Simulation summary

crystal; symmetry; system; method; remark; result; measured
Ta2V3Mn; No. 166; -; r2SCAN+rVV10; -; enthalpy of formation -0.21 eV per atom; -
Sn2SiS2Se4; P3m1; at 3 GPa; rVV10; -; lowest zone-center optical phonon frequency (negative if imaginary) 28.01 cm-1; -
AlGaTe5; No. 82; -; DFT-PBEsol; -; total (electronic + ionic) dielectric constant 23.2; -
CsAlC2S6; No. 148; -; DFT (LDA); doubtful: it includes the strain energy of another functional's geometry; enthalpy of formation -0.35 eV per atom; -
LiCa2AgBr6; No. 146; -; PET-MAD-S 1.6 (machine-learned potential); -; V/N 28.8 Å^3/atom; -
Lu2Ge2O7; No. 12; -; DFT-HSE06; -; V/N 13.7 Å^3/atom; Lu2Ge2O7 (P41212): volume = 12.43 Å³/atom (diffraction)
RuRh; No. 187; -; LAK; -; V/N 14.3 Å^3/atom; -
MgP; No. 189; -; DFT (LDA); -; calculated bandgap 0.00 eV; -
ZrAu; No. 129; -; AM05; doubtful: it includes the strain energy of another functional's geometry; enthalpy of formation -0.56 eV per atom; -
Sn3Ge5; No. 25; -; DFT (LDA); -; DOS within ~0.2 eV of EF 0.085 states/eV per atom; -
Al2PBi; No. 122; -3% strain applied along the [001] axis; DFT (LDA); -; calculated smallest valence-to-conduction band gap at the same k-point 0.674 eV; -
SrCa4Bi2O2; No. 25; -; DFT-HSE06; -; "highest Γ-point phonon frequency of the simulation cell 432.9 cm-1; energy of mixing ΔE_mix (reference states: Sr5Bi2O2 and Ca5Bi2O2, both in space group P4/mmm) 9.337 meV per atom"; -